We ran r2SCAN+rVV10 on Ag₃Cd₅Ga₉Te₂₀ (R3, #146) and found that its calculated electronic band gap is 0.96 eV.
When (SF₃)(BF₄) (P23, #195) (element: S) is calculated with the Bethe-Salpeter equation for an X-ray absorption spectrum (on r2SCAN's bands), the BSE absorption cross-section at the first S K-edge peak is 1.46 Mb.
We ran r2SCAN meta-GGA on C54 TiGe₂ (Fddd, #70) and found that its 300 K resistivity of 8-nm-wide square nanowires from r2SCAN, corrected for spin-orbit interaction where applicable is 28.3 uOhm cm, its τ_Drude (300 K, r2SCAN, SOC-corrected where applicable) is 13.8 fs, its phonon-limited resistivity at 77 K from the Ziman formula (r2SCAN, including any spin-orbit correction) is 1.75 uOhm cm, its Drude plasma energy at the r2SCAN level, with any correction for the spin-orbit interaction is 5.02 eV, its d ln ρe-ph/dT at T = 300 K (r2SCAN, SOC-corrected where applicable) is 0.378 % per K and its resistivity anisotropy ρ_max/ρ_min (r2SCAN, with any spin-orbit correction) is 1.20.
When In₄SnTe₄ (I-4, #82) (temperature: 600, bands: hse06, carriers: electrons, doping: 19) is calculated with AMSET without the carriers' screening of phonons (r2SCAN's bands fitted to HSE06's, with spin-orbit coupling), the Fröhlich scattering fraction for electrons in the impurity-free crystal at 600 K is 95 %, the intrinsic electron–polar-phonon scattering rate at 600 K is 35.5 per ps, the electrical conductivity σ calculated with AMSET for 10¹⁹ cm⁻³ electron doping at 600 K is 383 S/cm and the AMSET-predicted Seebeck coefficient α at 600 K for 10¹⁹ cm⁻³ electron doping is -125 μV/K.
We ran r2SCAN meta-GGA on La₄Hf₃O₁₂ (R-3, #148) and found that its K0 is 153 GPa.
We ran the Bethe-Salpeter equation (on r2SCAN's bands, from G0W0's gap) on (BF₃)(SOClF)(CF₄)₂ (P1, #1) (gap: G0W0) and found that its calculated optical gap (first bright exciton, based on the G₀W₀ band gap) is 5.21 eV.
When the (01-12) surface of CdIn (R-3m) is calculated with r2SCAN+rVV10, the E_vac − EF is 4.00 eV.
We ran r2SCAN meta-GGA on the (101) surface of BePdSe2 (P42/mmc) (remark: may be polar) and found that its specific surface energy is 0.78 J/m².
We ran r2SCAN meta-GGA on Cu₁₀Si₃ (P-43m, #215) and found that its K0 is 160 GPa.
We ran r2SCAN meta-GGA on SmPd₅Cu₄ (Cmmm, #65) (remark: 4f moments left out) and found that its net magnetic moment μ is 0.00 μB per atom.
We ran HSEsol on WO₃ (Pcc2, #27) and found that its volume is 15.1 Å^3/atom. Experiment gives WO3 (P21/c) a volume of 13.22 Å³/atom (diffraction).
We ran strained cells' levels (r2SCAN, without spin-orbit coupling) on HgS (C2/c) (temperature: 900, bands: hse06, carriers: electrons, doping: 19) and found that its conduction-band deformation potential is 1.3 eV.
We ran r2SCAN meta-GGA on CdAu₂SnS₄ (Pmma, #51) and found that its shear modulus G is 16 GPa and its modulus of elasticity is 44 GPa.
When Fe₄Ga₁₁Ge (P2/m, #10) (double counting: fixed, bands: r2scan, kelvin: 600) is calculated with r2SCAN+DMFT at 600 K with a fixed double counting, the resistivity change with the assumed scattering rate scaled by 0.1 is 56 %.
When ZnIn₂Mo₃N₆ (R3m, #160) is calculated with r2SCAN+rVV10, from the optical spectrum, the Drude plasma frequency is 3.16 eV.
When K₂SrCr₂O₈ (R-3m, #166) is calculated with r2SCAN+rVV10, the crystallographic density Dx is 3.50 g/cm³, the energy relative to the most stable decomposition products is -14 meV per atom and the cohesive energy is 4.99 eV atom⁻¹.
We ran r2SCAN meta-GGA on Sr₄Sn₃O₁₀ (I4/mmm, #139) and found that its crystallographic density Dx is 6.06 g/cm³, its energy relative to the most stable decomposition products is 20 meV per atom and its cohesive energy is 5.20 eV atom⁻¹.
When ScSbO₄ (P2₁/c, #14) is calculated with r2SCAN meta-GGA, the net magnetic moment μ is 0.00 μB per atom.
When TiSn₇O₁₆ (Immm, #71) is calculated with r2SCANh, of the electrons alone, at long wavelengths, the birefringence magnitude is 0.123 and the RI is 2.032.
When the (10-10) LiTi₃S₄ surface (P-3m1, #164) is calculated with r2SCAN meta-GGA, the E_vac − EF is 4.38 eV.
We ran r2SCAN+rVV10 on Cs₂PbCl₂F₂ (I4/mmm, #139) and found that its formation energy per atom is -2.42 eV atom⁻¹.
When the (10-10) Zr₅CoSb₃ surface (P6₃/mcm, #193) (NM calculation) is calculated with DFT (PBEsol), the E_vac − EF is 4.20 eV.
When Sn₈Si₄TeSe₅S₁₀ (P1, #1) is calculated with r2SCAN+rVV10, the calculated electronic band gap is 1.66 eV.
We ran r2SCAN meta-GGA on the (1 1 1) FeIr₅ surface (Cmmm, #65) and found that its specific surface energy is 2.78 J/m².